How well do first-principles methods describe BaCdP2O7 (P-1)?

### Volume
| source | value | notes |
|---|---|---|
| r2SCAN+rVV10 | 13.35 Å³/atom | calculated |
| DFT (r2SCAN) | 13.6 Å³/atom | calculated |
| experiment | 13.45 Å³/atom | diffraction |